Calculated properties

According to HSE06+D3, an isolated sheet of trigonal ScAgP2Se6 in P-31c (1 ML) has a theoretical smallest direct gap of 2.750 eV. At the PBEsol level, the (100) face of tetragonal RbSrSb in P4/nmm (11.2 Å slab) shows a theoretical smallest direct gap of 1.039 eV. At the HISS level, a sheet of PH4Br in P4/nmm (3 layers) shows a theoretical smallest direct gap of 5.028 eV. According to HSEsol, orthorhombic SrPb4Se5 in Immm has a theoretical smallest direct gap of 1.331 eV. At the HISS level, tetragonal BaBiS2F in P4/nmm shows a theoretical smallest direct gap of 1.536 eV. At the r2SCAN+D4 level, the (010) surface of BaSrCdAs2 in Cmc21 (8.7 Å film) shows a theoretical smallest direct gap of 0.955 eV. At the HSE06 level, the (11-20) face of rhombohedral magnesium hexafluorostannate (MgSnF6) in R-3 (10.6 Å slab) shows a theoretical smallest direct gap of 7.189 eV. At the LDA level, tetragonal zirconium titanate (ZrTiO4) in P-421m shows a theoretical smallest direct gap of 2.397 eV. Measurements on ZrTiO4 (alloy, Pbcn) find a band gap of 3.65 eV (diffuse reflectance at room temperature). At the HSE06 level, an isolated sheet of monoclinic PbGe2Br6 in C2/m (3 ML) shows a theoretical smallest direct gap of 3.173 eV. At the PBEsol level, the (110) face of orthorhombic BaAg2SiSe2Te2 in Fmm2 (14.5 Å slab) shows a theoretical smallest direct gap of 0.717 eV. At the r2SCAN+rVV10 level, ZrPt2S2Se4 in Cm shows a theoretical smallest direct gap of 1.030 eV. According to HSE12, monoclinic K2TiBr4I2 in C2/m has a theoretical smallest direct gap of 2.848 eV and a hole mass (harmonic mean over directions) of 1.477 m_e. At the rMS-RPBEl level, a (11-20)-oriented film of MgHgI2 (approximately 8 Å thick, indexed in the ordered unit cell, with Cl on the outermost I sites) shows a theoretical smallest direct gap of 2.471 eV. At the HSE06 level, the (001) face of monoclinic C2S (Ca2SiO4) in C2/c (11.9 Å slab) shows a theoretical smallest direct gap of 5.537 eV. According to HISS, an isolated sheet of monoclinic PbSnS2 in P21/c (2 ML) has a theoretical smallest direct gap of 2.166 eV. According to r2SCAN, the (11-20) surface of Ga3AlP2Sb2 in R3m (4.1 Å film) has a theoretical smallest direct gap of 2.032 eV. At the WC level, Mg2STe in R3m shows a theoretical smallest direct gap of 1.300 eV. According to r2SCAN+SOC, the (110) face of cubic RbK2P in Fm-3m (14.0 Å slab) has a theoretical smallest direct gap of 0.663 eV. According to HISS, the (11-20) face of trigonal In4P3As in P3m1 (4.2 Å slab) has a theoretical smallest direct gap of 2.860 eV. At the HSE12 level, the (11-20) face of hexagonal CaZnGe in P63/mmc (8.5 Å slab) shows a theoretical smallest direct gap of 0.753 eV. According to r2SCAN, a (100)-oriented film of Rb2NiH4 (approximately 9 Å thick, indexed in the ordered unit cell, with Cl on the outermost H sites) has a theoretical smallest direct gap of 1.798 eV. At the PBEsol level, the (010) face of monoclinic Ca2ZnNAs in P21/m (7.6 Å slab) shows a theoretical smallest direct gap of 1.077 eV. At the MS2 level, an isolated sheet of orthorhombic LiSnBr3 in Cmc21 (1 ML) shows a theoretical smallest direct gap of 3.196 eV. At the HSE06+D3 level, a sheet of TiSn3S7Se in Pm (2 layers) shows a theoretical smallest direct gap of 1.528 eV. At the PBEsol level, the (100) face of monoclinic SnGe2 in C2/m (12.6 Å thick hydrogen-passivated film) shows a theoretical smallest direct gap of 0.186 eV. According to HISS, a (110) film of Cs2Ga2As2O (about 8 Å thick (on the ordered crystal's own axes), with Tl for the outermost Cs) has a theoretical smallest direct gap of 2.288 eV. At the LDA level, rhombohedral BiGaO3 in R-3 shows a theoretical smallest direct gap of 3.137 eV. At the rev-vdW-DF2 level, an isolated sheet of trigonal InGaSe2 in P3m1 (1 ML) shows a theoretical smallest direct gap of 1.523 eV. According to GW (G0W0 from PBE), trigonal SrGaSiH in P3m1 has a theoretical smallest direct gap of 1.657 eV. At the HSE06 level, rhombohedral YAgOSe in R-3m shows a theoretical smallest direct gap of 1.655 eV and a hole mass (harmonic mean over directions) of 0.770 m_e. According to HSE06, the (001) face of orthorhombic Ca2BN2F in Pnma (14.9 Å slab) has a theoretical smallest direct gap of 3.497 eV. At the r2SCAN+D3(BJ) level, the (11-20) face of trigonal InAlNSb in P3m1 (7.8 Å slab) shows a theoretical smallest direct gap of 0.264 eV.